Calculated properties

With GGA-PBE, we obtain for Ag2MnSn (space group Fm-3m) a net magnetization of 1.05 μB per atom. Calculations on RhAl3 (space group Pm-3m) with optB88-vdW yield a volume per atom of 14.8 Å^3/atom. Calculations on a two-dimensional crystal of NbWS2Se2 with GGA-PBE yield a length of lattice vector a of 3.342 Å, a unit-cell edge length b of 5.800 Å, a mean nearest-neighbor separation of 2.474 Å, a thickness excluding van der Waals radii of 3.255 Å, a shortest Se–X distance (X in the first shell) of 2.557 Å and a distance from Se to its farthest first-shell neighbor of 2.614 Å. Calculations on ordered Sn0.5Ge0.5Se (space group Pmc2_1) with GGA-PBE (remark: doubtful: the k-points may have missed a band edge, or a crossing of bands) yield an electron band mass of 0.23 m0. With GGA-PBE, we obtain for hcp Zn (+2% uniaxial strain along [0001], other dimensions held) (remark: without LO-TO splitting) a highest optical phonon frequency at Γ of 119 cm-1. Experimentally, unstrained Zn (hcp, P63/mmc) has a highest zone-centre phonon of 4.57 THz (80 K, Γ3+ mode). Calculations on a two-dimensional crystal of Hf3NbSe8 with PW91 yield an electronic DOS in a window of about ±0.2 eV centered on the Fermi energy of 0.369 states/eV per atom. With GLLB-SC, we obtain for MgZn3S2Se2 (space group P3m1) an electron band mass of 0.19 m0. With rev-vdW-DF2, we obtain for Ga2Al2SbAs3 (space group P-4m2) a theoretical Eg of 0.50 eV. Calculations on FeNiAs6 (space group C2/m) with GGA-PBE yield a net magnetization of 0.00 μB per atom. Calculations on ordered Ge0.5Si0.5O2 (space group Cmmm) with LDA yield a theoretical Eg of 2.63 eV. With r²SCAN, we obtain for LiPtCd2 (space group Fm-3m) (on the lattice of LiPtIn2) an electronic DOS in a window of about ±0.2 eV centered on the Fermi energy of 0.314 states/eV per atom and an average band velocity magnitude at EF of 10.65 10⁵ m/s. With GW (G0W0 from LDA), we obtain for tetragonal GeO2 (started as rutile) a theoretical minimum direct energy gap of 3.384 eV. When it is measured, the band gap is 4.68 eV (rutile, 10 K, optical absorption). With GGA-PBEsol, we obtain for Na6S5O (space group P31m) (+2.4% biaxial strain in the (0001) plane) (remark: doubtful) a hole effective mass mh* harmonically averaged over directions of 3.386 m0. Calculations on MgSnN2 (space group R3m) (on the lattice of MgGeN2) with AM05 yield a theoretical minimum direct energy gap of 0.249 eV. Experiment gives unstrained MgSnN2 (alloy, Fm-3m) a band gap of 2.3 eV. With GGA-PBE, we obtain for NbAs (space group P-6m2) a lowest zone-centre optic mode frequency (negative when imaginary) of 250.5 cm-1. Calculations on NbVMoO8 (space group Cm) with PET-OMat-S (machine-learned potential) (remark: without LO-TO splitting) yield a highest optical phonon frequency at Γ of 920 cm-1. With HSE06@PBE, we obtain for a two-dimensional crystal of Bi3Sb3SeS2Te6 (-0.8% biaxial strain in its plane) a theoretical Eg of 1.27 eV. With GGA-PBEsol, we obtain for trigonal Mg3Bi2 a B0 of 39 GPa. In experiments on it, the bulk modulus is 37 GPa (trigonal CaAl2Si2-type, 300 K, equation of state fit to powder XRD). With PET-OMAD-S (machine-learned potential), we obtain for In6PAs5 (space group P3m1) a C44 of 22.73 GPa, a Voigt-Reuss-Hill Poisson ratio ν_VRH of 0.294, an estimated Vickers hardness (empirical correlation) of 3.979 GPa, a vL (polycrystal) of 4.068 km/s, a transverse elastic wave velocity in the polycrystal of 2.198 km/s and a Debye temperature derived from elastic moduli of 241.2 K. Calculations on SrCuFeO3 (space group P2/m) with r²SCAN yield a net magnetization of 0.50 μB per atom. Calculations on InGaSSe (space group P3m1) with LDA yield a lowest zone-centre optic mode frequency (negative when imaginary) of 19.81 cm-1. With GGA-PBEsol, we obtain for Pt3Cd7 (space group Im-3m) a volume per atom of 20.7 Å^3/atom. Calculations on GdScFe4 (space group F-43m) (at 6 GPa) with GGA-PBEsol (remark: not the ground state) yield a net magnetization of 2.04 μB per atom. Calculations on a two-dimensional crystal of LaBr2 (+4% biaxial strain in its plane) with GGA-PBE yield an E_vac − EF of 3.88 eV. With GGA-PBEsol, we obtain for MgNiTi2O6 (space group R3) (at 2.5 GPa) a maximum spin magnetic moment on a single atom of 1.482 μB. With GGA-PBE, we obtain for Ba2SnTiO6 (space group Fm-3m) (+2% biaxial strain in the (001) plane, other dimensions held) a lowest zone-centre optic mode frequency (negative when imaginary) of 102.6 cm-1, a mean electronic dielectric constant ε∞ of 5.450, a polarization-averaged long-wavelength refractive index of 2.334 and a Δn (ne − no) of 0.000. With r²SCAN, we obtain for ordered ZnS0.5Te0.5 (space group R3m) (+2.25% uniaxial strain along [0001]) a lowest zone-centre optic mode frequency (negative when imaginary) of 57.11 cm-1. Calculations on Hf2Si3C5 (space group R3m) with revTPSS (remark: doubtful) yield a hole effective mass mh* harmonically averaged over directions of 1.160 m0. With LDA, we obtain for TiCl4 (space group P2/c) (on the lattice of HfCl4) (remark: doubtful) a hole effective mass mh* harmonically averaged over directions of 1.762 m0. Calculations on Sr2SnNbO6 (space group P4/mmm) with GGA-PBEsol yield an electronic DOS in a window of about ±0.2 eV centered on the Fermi energy of 0.313 states/eV per atom. With GGA-PBE, we obtain for TiO2(B) (+1.2% uniaxial strain along [001]) an electron band mass of 1.94 m0. When unstrained TiO2 (anatase, I41/amd) is measured, the electron mass is 1 m_e (single crystal). With GGA-PBE, we obtain for orthorhombic NiGe (space group Pnma) (-1% biaxial strain in the (010) plane) a theoretical Eg of 0.00 eV.